Simulation summary

Formula; Space group; Case; experimental value; Functional; Volume [A^3/atom]
LaAlO3; Imma; -; LaAlO3 (Pm-3m): volume 11.11 Å³/atom (diffraction); r2SCAN meta-GGA; 10.9
WIrO4; Pmmm; -; -; DFT (PBE); 11.3
Al₃B₄N₆P; Imm2, orthorhombic; +3% (100) biaxial strain; -; MACE-MPA-0 (machine-learned potential); 9.0
Ga₅AlN₆; Pm, monoclinic; -; -; PET-OMat-S (machine-learned potential); 11.6